{"compound": "monoclinic ordered In0.4Ga0.2Al0.4As", "space_group": "Cm", "method": "GGA-PBEsol", "lattice constant a [Å]": 13.68, "lattice constant b [Å]": 4.126, "lattice constant c [Å]": 10.12, "density [g/cm³]": 4.864, "mean distance to the nearest neighbour [Å]": 2.490, "β of the conventional cell [°]": 119.5}
{"compound": "cubic perovskite cesium magnesium fluoride", "method": "r²SCAN", "lattice constant a [Å]": 4.185}
{"compound": "monoclinic Be5ZnO6", "space_group": "Cm", "method": "DFT-LDA", "lattice constant a [Å]": 10.16, "lattice constant b [Å]": 2.729, "lattice constant c [Å]": 6.620}
{"compound": "SrCd2Sb2", "space_group": "P-3m1", "method": "GGA-PBEsol", "lattice constant a [Å]": 4.708, "lattice constant c [Å]": 7.731, "density [g/cm³]": 6.221, "mean distance to the nearest neighbour [Å]": 2.961, "mean distance from Sr to its 6 nearest neighbours [Å]": 3.332, "observed": "a = 4.709, c = 7.822 Å (diffraction)"}
{"compound": "orthorhombic MnFeCo2Ni4", "space_group": "Pmm2", "system": "copper atom occupying a cobalt lattice site (Cu(Co)) (next to 2 Co, 2 Fe, 2 Mn and 6 Ni), doped with 12.5% copper", "method": "GGA-PBEsol", "lattice constant a [Å]": 3.501, "lattice constant b [Å]": 3.484, "lattice constant c [Å]": 7.028, "mean distance from the doped site to its 12 nearest neighbours [Å]": 2.487, "change in volume per atom [%]": 0.405}
{"compound": "InGaAlP3", "space_group": "P3m1", "method": "GGA-PBEsol", "lattice constant a [Å]": 3.952, "lattice constant c [Å]": 9.722}
{"compound": "rhombohedral ordered Sn0.25Si0.75", "space_group": "R3m", "system": "gallium atom occupying a tin lattice site (Ga(Sn)), on 1 of 7 sublattice sites", "method": "r²SCAN", "lattice constant a [Å]": 4.002, "lattice constant c [Å]": 19.92, "mean distance from the doped site to its 4 nearest neighbours [Å]": 2.391, "change in volume per atom [%]": -1.927}
{"compound": "rhombohedral Bi2RuFeO6", "space_group": "R3", "system": "lead atom occupying an iron lattice site (Pb(Fe)), on 1 of 4 sublattice sites", "method": "GGA-PBEsol", "remark": "not the ground state", "lattice constant a [Å]": 5.698, "lattice constant c [Å]": 13.32, "mean distance from the doped site to its 6 nearest neighbours [Å]": 2.386, "change in volume per atom [%]": 3.178}
{"compound": "CoNiSi2", "space_group": "Pmm2", "system": "Zn substituting for Ni, 12.5% Zn", "method": "GGA-PBE", "lattice constant a [Å]": 2.964, "lattice constant b [Å]": 3.305, "lattice constant c [Å]": 4.742, "mean distance from the doped site to its 6 nearest neighbours [Å]": 2.507, "change in volume per atom [%]": 1.377}
{"compound": "orthorhombic Ba2ScTaO6", "space_group": "Pmm2", "method": "GGA-PBEsol", "lattice constant a [Å]": 4.084, "lattice constant b [Å]": 8.275, "lattice constant c [Å]": 4.090}
{"compound": "hexagonal Ga3Nb3N8", "space_group": "P-6", "method": "DFT-LDA", "lattice constant a [Å]": 8.344, "lattice constant c [Å]": 3.266}
{"compound": "rhombohedral InCrO3", "space_group": "R3c", "system": "nickel atom occupying a chromium lattice site (Ni(Cr)), on 1 of 8 sublattice sites", "method": "GGA-PBEsol", "lattice constant a [Å]": 5.253, "lattice constant c [Å]": 13.60, "mean distance from the doped site to its 6 nearest neighbours [Å]": 2.060, "change in volume per atom [%]": -0.344}
{"compound": "tetragonal LaCo2GeSi", "space_group": "I4mm", "method": "GGA-PBE", "lattice constant a [Å]": 4.017, "lattice constant c [Å]": 10.34, "density [g/cm³]": 7.117, "mean distance to the nearest neighbour [Å]": 2.477, "shortest distance between two atoms [Å]": 2.282}
{"compound": "orthorhombic cesium tetrabromoaluminate", "space_group": "Pnma", "method": "GGA-PBE", "lattice constant a [Å]": 12.63, "lattice constant b [Å]": 7.694, "lattice constant c [Å]": 10.31, "density [g/cm³]": 3.178, "mean distance to the nearest neighbour [Å]": 2.591, "shortest distance between two atoms [Å]": 2.316, "observed": "a = 12.214, b = 7.53, c = 9.929 Å (293 K, diffraction, on the paper's own axes)"}
{"compound": "RhCu3Al8", "space_group": "C2", "method": "GGA-PBE", "lattice constant a [Å]": 7.708, "lattice constant b [Å]": 6.077, "lattice constant c [Å]": 7.942}
{"compound": "rhombohedral ordered In0.5Ga0.5S", "space_group": "R3m", "method": "PBE+D3(BJ)", "lattice constant a [Å]": 3.742, "lattice constant c [Å]": 23.46, "density [g/cm³]": 4.355, "mean distance to the nearest neighbour [Å]": 2.446, "mean distance from S to its 3 nearest neighbours [Å]": 2.446}